{"formula": "CrPt12Zn3", "sg": "P4/mmm", "case": "-1% biaxial strain in the (001) plane", "xc": "HSE06", "theoretical band gap [eV]": 0.00}
{"formula": "tetragonal Ti3NbCu2 intermetallic", "sg": "P4/mmm, tetragonal", "case": "biaxially strained by -1.2% in the (100) plane", "xc": "PBEsol", "theoretical band gap [eV]": 0.00}
{"formula": "monoclinic magnesium lanthanum tantalum oxide Mg2LaTaO6", "sg": "C2/m, monoclinic", "xc": "PBEsol", "theoretical band gap [eV]": 3.09}
{"formula": "trigonal Sr3Al3Ge2TaO14", "sg": "P321, trigonal", "xc": "DD-RSH-CAM", "theoretical band gap [eV]": 8.02}
{"formula": "SrAuIn3", "sg": "I4mm", "xc": "HSE06", "theoretical band gap [eV]": 0.00}
{"formula": "triclinic C32H30O8S2", "sg": "P-1, triclinic", "case": "at p = 2 GPa", "xc": "rVV10", "theoretical band gap [eV]": 0.70}
{"formula": "monoclinic In3Y4Fe2 intermetallic", "sg": "P2/m, monoclinic", "xc": "HSE06", "theoretical band gap [eV]": 0.00}
{"formula": "C18Br6", "sg": "Fdd2", "xc": "DD-RSH-CAM", "theoretical band gap [eV]": 2.55}
{"formula": "tetragonal beryllium cadmium lead arsenide BeCdPb2As4", "sg": "I-4, tetragonal", "case": "-3.6% strain applied along the [110] axis", "xc": "HSE06", "theoretical band gap [eV]": 0.00}
{"formula": "K2Au2SeS5", "sg": "C2", "xc": "HSE06", "theoretical band gap [eV]": 2.72}
{"formula": "NiFe2Se4", "sg": "C2/m", "case": "-2.25% biaxial strain in the (001) plane", "xc": "r²SCAN", "remark": "doubtful", "theoretical band gap [eV]": 0.00}
{"formula": "monoclinic C12H28NiP2Se4", "sg": "P21/c, monoclinic", "case": "at p = 3 GPa", "xc": "HSE06", "theoretical band gap [eV]": 2.95}
{"formula": "tetragonal CrPt9Au2 intermetallic", "sg": "P4/mmm, tetragonal", "case": "same cell size and shape as CrPt9Cu2", "xc": "r²SCAN", "theoretical band gap [eV]": 0.00}
{"formula": "monoclinic Ga3AlP2As2", "sg": "Cm, monoclinic", "case": "at p = 2 GPa", "xc": "PBEsol", "theoretical band gap [eV]": 1.20}
{"formula": "tetragonal ScAgIn2 intermetallic", "sg": "P4/mmm, tetragonal", "case": "ordered P4/mmm structure with 67% unlike-atom pairs", "xc": "PBEsol", "theoretical band gap [eV]": 0.00}
{"formula": "rhombohedral Pt3CuSn6 intermetallic", "sg": "R-3m, rhombohedral", "xc": "r²SCAN", "theoretical band gap [eV]": 0.00}
{"formula": "3R-NbS2", "sg": "R3m, rhombohedral", "case": "at p = 2 GPa", "xc": "vdW-DF-cx", "theoretical band gap [eV]": 0.00, "expt.": "NbS2 (P63/mmc) at ambient pressure: band gap = 0 eV (a metal, no gap)"}
{"formula": "monoclinic ordered Mg0.25Cd0.75Se", "sg": "C2/m, monoclinic", "xc": "r²SCAN", "theoretical band gap [eV]": 0.30}
{"formula": "monoclinic PbCu2SeS2", "sg": "Cc, monoclinic", "xc": "SOGGA", "theoretical band gap [eV]": 0.00}
{"formula": "rhombohedral ordered Ge0.125Si0.875", "sg": "R-3m, rhombohedral", "xc": "r²SCAN", "theoretical band gap [eV]": 0.53}
{"formula": "tetragonal V2FeNi3 intermetallic", "sg": "P4/mmm, tetragonal", "xc": "r²SCAN", "theoretical band gap [eV]": 0.00}
{"formula": "cubic Cd3SbBr3", "sg": "Pm-3m, cubic", "xc": "N12", "theoretical band gap [eV]": 0.00}
{"formula": "triclinic BaSi7P10", "sg": "P1, triclinic", "case": "biaxially strained by +1.6% in the (001) plane", "xc": "PBE0", "theoretical band gap [eV]": 2.12}
{"formula": "tetragonal uranium antimonide USb2", "sg": "P4/nmm, tetragonal", "xc": "rVV10", "theoretical band gap [eV]": 0.00, "expt.": "band gap = 0 eV (a metal, no gap)"}
{"formula": "orthorhombic barium copper phosphide Ba2CuP2", "sg": "Cmc21, orthorhombic", "case": "[100], [001] shear strain component = +3%", "xc": "HSE06", "theoretical band gap [eV]": 0.00}
{"formula": "tetragonal potassium sodium lanthanum fluoride K2NaLaF6", "sg": "I4/m, tetragonal", "xc": "RS-DDH", "theoretical band gap [eV]": 11.07}
{"formula": "Ti2CoN2", "sg": "I4/mmm", "xc": "HSE06", "theoretical band gap [eV]": 0.00}
{"formula": "trigonal molybdenum manganese gallium carbide MoMnGaC", "sg": "P-3m1, trigonal", "xc": "r2SCAN+SOC", "theoretical band gap [eV]": 0.00}
{"formula": "trigonal niobium carbide Nb2C", "sg": "P-3m1, trigonal", "case": "biaxially strained by -1% in the (11-20) plane", "xc": "HSE06", "theoretical band gap [eV]": 0.00, "expt.": "unstrained NbC0.5 (alloy, orthorhombic): band gap = 0 eV (a metal, no gap)"}
{"formula": "tetragonal Ru2NiAl3 intermetallic", "sg": "P4/mmm, tetragonal", "case": "+0.8% strain applied along the [001] axis", "xc": "MS-B86bl", "theoretical band gap [eV]": 0.00}
{"formula": "tetragonal Pd2Co3Pt2Ni intermetallic", "sg": "I-4m2, tetragonal", "case": "biaxially strained by +1.5% in the (100) plane", "xc": "BEEF-vdW", "theoretical band gap [eV]": 0.00}
{"formula": "tetragonal Mn4FePtNi4 intermetallic", "sg": "P4mm, tetragonal", "case": "biaxially strained by +0.8% in the (001) plane", "xc": "HISS", "theoretical band gap [eV]": 0.00}